Simulation summary

Crystal; Symmetry; observed; Functional; Formation energy [eV per atom]
NpIr2Ge2; P21/m; -; r²SCAN; -0.73
AgZrIO6; P312, no. 149; -; HSE06+D3; -1.23
ordered CuSn0.5Si0.5S2; P3121, no. 152; -; r2SCAN+rVV10; -0.50
MgHfF6; R-3, no. 148; -; r²SCAN; -4.03
Na3Nb3O6(BO3)2; P31m, no. 157; -; r²SCAN; -2.66
CaMnScO4; C2, no. 5; -; r2SCAN+U+rVV10; -3.11
MnP; P63/mmc, no. 194; MnP (Pnma): formation enthalpy -96.3 kJ/mol (powder); r²SCAN; -0.56
MnFe7C; I-4m2; -; r²SCAN; 0.10